Simulation summary

When Zn-site Cd (CdZn) (site 1 of 3) in Zn5Mg2O7 (space group C2/m, no. 12) (1-in-15 replacement) is calculated with r2SCAN0, the calculated largest gap near EF is 4.229 eV and the calculated energy gap between occupied and unoccupied states is 4.229 eV.
We ran vdW-DF-cx on Ca3As2P (space group P-62m, no. 189) and found that its calculated bandgap is 0.00 eV.
When a neutral La vacancy (11-fold site) in La2CoGe2 (space group C2/m) (30-atom cell, from the pure elements) is calculated with DFT-r2SCAN, the energy of formation is 4.35 eV.
We ran r2SCAN+SOC on the (001) Ti2Ge surface (space group P4/nmm, no. 129) (14.2 Å thin film) and found that its electronic density of states near the Fermi level (within about 0.2 eV) is 0.738 states/eV per atom.
We ran r2SCAN+SOC on ZnTi2N MAX phase and found that its electronic density of states near the Fermi level (within about 0.4 eV) is 0.496 states/eV per atom.
When a (100) film of Hf5C4N (approximately 11 Å thick, {310} in cubic notation, with silicon replacing the outermost carbon) is calculated with DFT-PBEsol (remark: doubtful), the WF is 4.82 eV.
We ran DFT-r2SCAN on a (101) film of Ga2ZrSc2 (film thickness ~12 Å, plane indexed on the ordered lattice, In replacing the outermost Ga atoms) and found that its calculated bandgap is 0.00 eV.
We ran DFT-PBEsol on N-site C (CN) (site 2 of 2) in arsenopyrite-type iridium pernitride (1-in-24 replacement) and found that its ΔE_sub is 1.03 eV.
When Pd2YLa (space group P4/mmm, no. 123) is calculated with DFT-r2SCAN, the electronic density of states near the Fermi level (within about 0.4 eV) is 0.738 states/eV per atom.
When Ti-site Fe (FeTi) in TiZrBa2O6 (space group P4mm, no. 99) (1-in-4 replacement) is calculated with RS-DDH, the calculated largest gap near EF is 2.403 eV, the calculated energy gap between occupied and unoccupied states is 2.403 eV, the M_tot per cell is 4 μB and the largest single-site spin moment (m_max) is 3.383 μB. In experiments on undoped TiZrBa2O6 (alloy, Pm-3m), the band gap is 3.3 eV (diffuse reflectance).
When a neutral Rh-on-In antisite in Rh2InP (space group Pmmn) (32-atom cell) is calculated with DFT-HSE06, the electronic density of states near the Fermi level (within about 0.4 eV) is 0.294 states/eV per atom.
We ran DFT-r2SCAN on Cd-site In (InCd) (site 2 of 5) in ZnCd5S3Te3 (space group Cm, no. 8) (1-in-15 replacement) (remark: doubtful) and found that its ΔE_sub is 0.97 eV.
When Se-site P (PSe) (site 2 of 5) in Pt5SSe5Te4 (space group P3m1, no. 156) (1-in-15 replacement) is calculated with HSE06+D3(BJ), the ΔE_sub is 0.21 eV.
When the (100) surface of CaAg2SiSe4 (space group I222) (7.0 Å film) is calculated with HISS (remark: doubtful: the cells may differ in a second way, such as a distortion that only some of them made, so their differences needn't come from the stated change), the calculated bandgap is 2.45 eV.
We ran DFT-PBEsol on the (001) Ni3Nb surface (space group Pmmn, no. 59) (4.5 Å thin film) and found that its WF is 4.25 eV.
When a neutral Ir-on-Y antisite (next to 2 Fe, 10 Ga, 3 Ir and 2 Y) in Y2FeIrGa4 (space group Amm2) (32-atom cell) is calculated with DFT-PBEsol (remark: not the ground state), the electronic density of states near the Fermi level (within about 0.4 eV) is 0.684 states/eV per atom, the spin polarization near the Fermi level is -30.67 %, the M_tot per cell is 6.213 μB and the largest single-site spin moment (m_max) is 1.749 μB.
We ran DFT-PBEsol on a neutral Pt-on-Cr antisite (PtCr) in PdPt2Cr (space group P4/mmm, no. 123) (32-atom supercell) and found that its average outward displacement of the defect's nearest neighbors is 0.037 Å and its greatest distance moved by any host atom is 0.040 Å.
When a neutral Cu interstitial in La3Si2N3O4 (space group I-4m2) (60-atom cell, from the pure elements) is calculated with DFT-HSE06 (remark: doubtful: it includes the strain energy of another functional's geometry), the energy of formation is 5.42 eV.
We ran HISS on a (10-10) film of Zn2Cu7 (thickness ≈ 12 Å, Ni substituted for the outermost Cu) and found that its electronic density of states near the Fermi level (within about 0.2 eV) is 0.269 states/eV per atom.
When MgCaSe2 (space group Amm2, no. 38) is calculated with DFT-HSE06, the calculated density is 3.272 g/cc, the mean nearest-neighbour distance is 2.658 Å, the unit-cell parameter a is 5.778 Å, the cell parameter along the b axis is 14.33 Å, the c-axis length is 8.175 Å and the avg. distance from Mg to its 4 NNs is 2.691 Å.
When Al2B3P4As (space group Cm) is calculated with DFT-PBEsol (remark: doubtful: it relaxed to a cell whose proportions differ from the given one's by over 8%), the electronic density of states near the Fermi level (within about 0.4 eV) is 0.134 states/eV per atom.
We ran DFT-HSE06 on the (110) AlRh5 surface (space group P4/mmm, no. 123) (7.7 Å thin film) (remark: doubtful: it includes the strain energy of another functional's geometry) and found that its surface formation energy is 2.44 J/m2.
We ran DFT-PBEsol on Al2BaSe4 (space group Cccm, no. 66) and found that its calculated bandgap is 2.99 eV.
We ran DFT-HSE06 on NiAs-type AlAs (space group P63/mmc) (remark: doubtful) and found that its electronic density of states near the Fermi level (within about 0.4 eV) is 0.183 states/eV per atom.